DFT results

We ran optB86b-vdW on orthorhombic Cu$_3$LaNi$_2$ (space group Cmmm, No. 65) and found that its volume is 14.8 Å³/atom.

When orthorhombic BaO$_6$SnSrTi (space group Pmmm, No. 47) is calculated with GGA-PBE, the volume is 13.5 Å³/atom.

We ran PW91 on monoclinic BiS$_2$ (space group C2/m, No. 12) and found that its volume is 25.6 Å³/atom.

We ran DFT-LDA on rhombohedral Co$_5$Ge$_4$La$_4$Mn$_3$ (space group R3m, No. 160) and found that its volume is 17.6 Å³/atom.

We ran GGA-PBE on beta-Zr and found that its volume is 22.8 Å³/atom. When it is measured, the volume is 23.72 Å³/atom (diffraction).

When monoclinic InLuO$_8$Ta$_2$ (space group P2, No. 3) is calculated with SevenNet-l3i5 (machine-learned potential), the volume is 12.6 Å³/atom.

When wurtzite AsGa is calculated with GGA-PBEsol, the volume is 23.0 Å³/atom. When AsGa (F-43m) is measured, the volume is 22.59 Å³/atom (diffraction).

We ran DFT-LDA on orthorhombic Ba$_2$MoO$_8$RuSr$_2$ (space group Amm2, No. 38) and found that its volume is 14.0 Å³/atom.

When orthorhombic Al$_2$In$_3$Sb$_5$ (space group Imm2, No. 44) is calculated with PET-OMat-S (machine-learned potential), the volume is 33.8 Å³/atom.

When Fe (space group Cmcm) is calculated with GGA-PBEsol (remark: doubtful), the volume is 9.8 Å³/atom. In the lab, Fe (Im-3m) shows a volume of 11.73 Å³/atom (diffraction).

We ran r²SCAN on tetragonal GaTe$_2$Tl (space group I4/mcm, No. 140) and found that its volume is 31.8 Å³/atom. In experiments on it, the volume is 30.48 Å³/atom (diffraction).

We ran GGA-PBE on trigonal Fe$_2$Ni (space group P$\bar{3}$m1, No. 164) and found that its volume is 11.5 Å³/atom.